crystal; space group; case; theory; result; experiment
ilmenite TiFeO3; -; under biaxial strain of -1.2% in the (0001) plane; MACE-MPA-0 (machine-learned potential); "E_strained − E_unstrained 2.901 meV/atom; average of the two in-plane principal stresses (tension taken as positive) -3.488 GPa"; -
NbNi4Sn; F-43m; on the lattice of ZrNi4Sn; PBEsol; magnetic moment 0.1 μB/atom; -
tetragonal ScAlO3 (scandium orthoaluminate); P4/mbm; -; r2SCAN; average volume per atom 9 Å^3/atom; ScAlO3 (Pnma): volume = 9.30 Å³/atom (293 K, diffraction)
orthorhombic Sc2AlN3; Immm; under biaxial strain of +1% in the (001) plane, other dimensions fixed; PBE; calculated minimum direct band gap 1.635 eV; -